Compound	Space group	System	Functional	Volume [Å³ per atom]	experiment
Sr₂TiVO₆	#123	-	r2SCAN	12	-
Nb3WMo3	R3m	+2% biaxial strain in the (0001) plane	PET-OMAD-S (machine-learned potential)	17	-
BaHf₃O₆	#123	-	PBEsol	14	-
PdAg₃	#139	+3% uniaxial strain along [001]	PET-OMat-S (machine-learned potential)	17	-
CsLaSi₄	#47	-	PBEsol	27	-
cubic Laves phase MgCu₂	-	at 5 GPa	PBEsol	13	MgCu2 (Fd-3m) at ambient pressure: volume 14.42 Å³/atom (diffraction)
Pt3PdSi4	Pm	+0.75% biaxial strain in the (010) plane	PBE	16	-
ZrSi₆C₄Ge₃	#160	-	PET-OMAD-S (machine-learned potential)	14	-
NbN	#109	-	PBE	11	NbN (Fm-3m): volume 10.47 Å³/atom (diffraction)
Nb₄AsP₃	#5	+0.75% biaxial strain in the (010) plane	PET-MAD-S 1.6 (machine-learned potential)	17	-
face-centered cubic Ni	-	spins ferromagnetic	PBEsol	10	Ni (Fm-3m): volume 10.94 Å³/atom (diffraction)
BC8 Ge	-	-	SevenNet-l3i5 (machine-learned potential)	22	Ge (Fd-3m): volume 22.63 Å³/atom (298 K, diffraction)
KCuVN2	P-4m2	+2% uniaxial strain along [110]	SevenNet-0 (machine-learned potential)	15	-
MoVSi2	Cmmm	-	PBE	14	-
LaNbO₄	#115	at 12 GPa	PBEsol	12	LaNbO4 (C2/c) at ambient pressure: volume 13.85 Å³/atom (diffraction)
PtAgCu₄	#6	+0.5% biaxial strain in the (001) plane	MACE-MPA-0 (machine-learned potential)	14	-
NbSe2	P63/mmc	-	r²SCAN+rVV10	22	volume 21.44 Å³/atom (diffraction)
Pt₃Hg₃Mg₂	#6	-	PBE	19	-
Dy₃Co₄Al₄	#217	-	PBE	18	-
ZnTe	#186	at 6 GPa	bond-order (force field)	25	ZnTe (F-43m) at ambient pressure: volume 28.22 Å³/atom (diffraction)
Cd₂PbSe₃	#119	-	MS2	32	-
Zn₅S₂SeTe₂	#22	-	MACE-MPA-0 (machine-learned potential)	25	-
HfZrSiGeO₈	#119	-	PET-MAD-S 1.6 (machine-learned potential)	11	-
GaAlN2	Pmc21	-	PET-OMAD-S (machine-learned potential)	11	-